compound & space group & measured & theory & result \\
\hline
Mo2N & I41/amd & - & B3LYP & net magnetization 0.00 μB/atom \\
pyrope (Al2Mg3O12Si3) & - & volume 9.40 Å³/atom (diffraction) & optB86b-vdW & atomic volume 9.5 Å³ per atom \\